First-principles data

[MS1] Er2SbO2 in I4/mmm: net magnetic moment = 1.2 μB per atom
[rSCAN] CsLiHgS2 in I-4m2: volume = 26 Å³ per atom
[PBEsol] InBi in P4/nmm, under biaxial strain of +0.8% in the (001) plane: volume = 29 Å³ per atom [experiment: unstrained InBi (P4/nmm): volume 29.88 Å³/atom (diffraction)]
[PET-OMat-S (machine-learned potential)] Al3Ru2 in P-3m1 (remark: without LO-TO splitting): highest zone-center phonon frequency = 358 cm⁻¹